Computed values

Task: estimate the Vashishta (force field) result for SiC (space group P3m1) (+3% uniaxial strain along [11-20]).
Answer: average volume per atom 10.4 Å³/atom
As measured, unstrained SiC (24-layer polytype, R3m) has a volume of 10.37 Å³/atom (diffraction).

Q: What does vdW-DF3-opt2 give for ordered Cs0.5Rb0.5HCl2 (space group I422, No. 97)?
A: The elastic modulus C33 is 19.76 GPa, the elastic modulus C44 is 5.38 GPa, the Hill-averaged Poisson ratio is 0.326, the vL (polycrystal) is 2.925 km s⁻¹, the polycrystalline shear wave velocity is 1.486 km s⁻¹ and the θD from the mean sound velocity is 164.7 K.

Task: estimate the TASK result for SrLaPSe (space group R3m, No. 160).
Answer: hole effective mass (harmonic mean over directions) 0.835 m_0

Q: What does r²SCAN+D3(BJ)-ATM give for HfZrSi2O8 (space group I-4m2)?
A: The highest zone-center phonon frequency of the computed cell is 1025 cm-1.

Q: What does DFT (LDA) give for CuNiIn3 (space group P3m1, No. 156) (at the lattice parameters of PdNiIn3)?
A: The computed Eg is 0.00 eV.

Task: estimate the PET-OMAD-S (machine-learned potential) result for GaAl2PSb2 (space group P3m1, No. 156).
Answer: isotropic shear modulus μ (Hill approximation) 28.63 GPa, modulus of elasticity (Hill average) 73.39 GPa, elastic modulus C11 95.68 GPa, elastic modulus C12 35.38 GPa, elastic modulus C13 32.00 GPa and elastic modulus C33 114.7 GPa

Task: estimate the DFT (r2SCAN) result for Pd3Ag2AuO6 (space group P2/m, No. 10).
Answer: electronic DOS in a window of about ±0.4 eV centered on the Fermi energy 0.331 states/eV per atom, highest zone-center phonon frequency of the computed cell 604.5 cm-1 and mixing energy relative to PdAgO2 and PdAuO2 in the Pmmm structure -27.37 meV per atom

Task: estimate the hybrid DFT (HSE06) result for ordered Ga0.8Al0.2Sb0.8As0.2 (space group I-4m2, No. 119).
Answer: formation energy -0.27 eV per atom

Task: estimate the GFN1-xTB (tight binding) result for B2PAs (space group Pmc21, No. 26) (+2.4% (001) biaxial strain).
Answer: energy difference ΔE with respect to the unstrained lattice 17.71 meV per atom and average in-plane stress (σxx + σyy)/2 (tensile > 0) 8.967 GPa

Task: estimate the AM05 result for D022 vanadium trialuminide.
Answer: average volume per atom 14.4 Å³/atom

Q: What does r²SCAN+SOC give for BAl3N2P2 (space group P3m1, No. 156)?
A: The average volume per atom is 14.2 Å³/atom.

Task: estimate the WC result for Cu5Sb (space group C2/m, No. 12) (remark: doubtful: it includes the strain energy of another functional's geometry).
Answer: formation energy 0.08 eV per atom